With PBE+D3, we obtain for A-type lutetia in P$\bar{3}$m1 (+0.75% biaxial strain in the (0001) plane) (remark: without LO-TO splitting) a highest Γ-point phonon frequency of 516 cm^-1. As measured, unstrained Lu2O3 (Ia-3) has a highest zone-centre phonon of 612 cm⁻¹ (Raman).
With PET-MAD-S 1.6 (machine-learned potential), we obtain for cubic NaAgO in F$\bar{4}$3m (-2% biaxial strain in the (001) plane) a cell volume per atom of 14 Å³ per atom. Experimentally, unstrained NaAgO (I-4m2) has a volume of 17.37 Å³/atom (diffraction).
Calculations on monoclinic nickel diphosphide in C2/c (+1.6% biaxial strain in the (100) plane) with DFT (LDA) (remark: doubtful: the gap is so narrow that the bands may be inverted) yield an effective mass of electrons of 0.09 m₀.
Calculations on Ti8N5 in P-4m2 (+1.5% biaxial strain in the (100) plane) with PET-MAD-S 1.6 (machine-learned potential) yield a cell volume per atom of 12 Å³ per atom.
Calculations on Pt3S4 in Fd-3m with DFT-PBEsol yield a bulk modulus of 147 GPa.
Calculations on tetragonal Na$_2$MnCoAs$_2$ in P$\bar{4}$m2 with DFT-r2SCAN yield a near-Fermi-level density of states (DOS, window half-width ≈ 0.2 eV) of 0.567 states/eV per atom, a spin polarization ratio near the Fermi energy of -1.09 % and a maximum local spin moment of 3.331 μB.
Calculations on tetragonal Ba$_4$PbHf$_5$O$_{15}$ in P4/mmm with DFT-r2SCAN yield a computed minimum direct band gap of 4.026 eV.
With DFT-r2SCAN, we obtain for Nb4AlN5 in C2/m a cell volume per atom of 10 Å³ per atom.
Calculations on orthorhombic HfVSi$_2$ in Pmmm with optB88-vdW yield a near-Fermi-level density of states (DOS, window half-width ≈ 0.2 eV) of 0.718 states/eV per atom.
Calculations on rhombohedral Al$_2$PSb in R3m (-1.6% biaxial strain in the (0001) plane) with DFT-PBE yield a lowest q = 0 optical phonon frequency ν$_{opt}$ (minus sign if imaginary) of 76.21 cm^-1.
With PBE0+D3(BJ), we obtain for monoclinic LuYTa$_2$O$_8$ in C2 (on the lattice of LaYTa2O8) a computed energy band gap of 6.4 eV.
With DFT-PBEsol, we obtain for CdHgSTe in P3m1 (-0.5% biaxial strain in the (0001) plane) a lowest q = 0 optical phonon frequency ν$_{opt}$ (minus sign if imaginary) of 20.70 cm^-1.
Calculations on cubic AuAgGa$_2$ in Fm$\bar{3}$m (at 12 GPa) with PET-OMAD-S (machine-learned potential) yield a cell volume per atom of 15 Å³ per atom.
Calculations on orthorhombic KAlZr$_2$O$_6$ in Amm2 with SevenNet-l3i5 (machine-learned potential) yield a bulk modulus of 64 GPa.
Calculations on Zr2N2O in P1 (-1.5% uniaxial strain along [001]) with DFT-PBE yield a lattice parameter a of 5.502 Å, a b lattice parameter of 5.552 Å, a cell parameter along the c axis of 10.11 Å, a ρ of 5.828 g/cm3, a mean NN distance of 2.090 Å and a shortest Zr–X distance (X in the first shell) of 2.047 Å.
Calculations on a 2D sheet of FeScO$_2$Cl$_2$ with DFT-PBE (remark: not the ground state; doubtful) yield an electron affinity (EA) of 6.7 eV.